First-principles data

Within DFT (r2SCAN), SnSbTe (P-3m1) is found to have a spectral width of the hyperbolic region of 0.00 eV, a C*_ab of 2, a L* of 80, a CIE a* of -1, a colour coordinate b* of -2 and an integrated solar absorptance A_sol of an optically flat surface of 45 %. KRh6Sb4 (P-6m2) was studied in PBEsol with the coupling to phonons, where its electronic specific heat coefficient γ equals 21.66 mJ/(mol K²). Within DFT (r2SCAN), As1 Pd4 (P-42₁c) is found to have an integrated solar absorptance A_sol of an optically flat surface of 39 %, a LSPR quality factor −ε′/ε″ (λ = 532 nm) of 0.35, a 532 nm reflectivity of 57 %, a light transmittance τ_v of a layer of thickness 10 nm under daylight illumination of 27 % and a reflectance difference between polarizations at 532 nm of 2 points. B2 C3 Sc8 (R-3m) was studied in DFT (r2SCAN), where its cell volume per atom equals 16.5 Å³ per atom. Cl3 Ga1 (C2/m) was studied in rev-vdW-DF2, where its magnetic moment per atom equals 0.00 μ_B/atom. Ag2 Ca1 Cl4 (Cmmm) was studied in hybrid DFT (HSE06), where its calculated min. direct gap equals 2.91 eV. Within DFT (r2SCAN), ThAl2Ge2 (P-3m1) is found to have a calculated band-gap energy of 0.00 eV. Within r²SCAN+rVV10, In2 Se3 (Cc) is found to have a crystallographic density D_x of 5.32 g/cc, a formation energy ΔE_cp relative to the most competing phases of 9 meV per atom and a cohesive energy E_c of 3.34 eV/atom. Experiment gives In2 Se3 (P63/mmc) a density of 5.67 g/cm³. Experiment gives In2 Se3 (phase not stated) a cohesive energy of 3.05 eV per atom (heats of formation). Within r²SCAN+rVV10, Cl1 Zr1 (R-3m) is found to have a LSPR quality factor −ε′/ε″ (λ = 1550 nm) of 0.00, a 1550 nm reflectivity of 34 % and a reflectance difference between polarizations at 1550 nm of 5 points. H3 Ta1 Ti1 (Pmm2) was studied in DFT (r2SCAN), where its cell volume per atom equals 8.4 Å³ per atom. HfSbTe (Immm) was studied in DFT (r2SCAN), where its E_f equals -0.73 eV/atom. Al1 Au1 Ca1 (Pnma) was studied in DFT (r2SCAN), where its integrated solar absorptance A_sol of an optically flat surface equals 37 %, its LSPR quality factor −ε′/ε″ (λ = 300 nm) equals 0.31, its 300 nm reflectivity equals 39 % and its light transmittance τ_v of a layer of thickness 10 nm under daylight illumination equals 31 %. Within DFT (r2SCAN), P2 Pa1 S6 (R-3) is found to have an E_f of -0.72 eV/atom. CaSiN2 (Pna21) was studied in hybrid DFT (HSE06), where its calculated band-gap energy equals 4.87 eV. Experiment gives CaSiN2 (Pbca) an optical gap of 4.5 eV (at an unstated temperature, by diffuse reflectance). Within DFT (r2SCAN), rhombohedral LaGaO3 (R-3c) is found to have an ion-clamped dielectric constant (r²SCAN) of 4.65. Pd3 Si1 (R-3c) (wavelength: 633, thickness: 10) was studied in PBEsol, for the best-conducting or the mean polarisation, where its energy of the lowest-lying plasmon mode for the most conducting or the mean polarization equals 15.55 eV.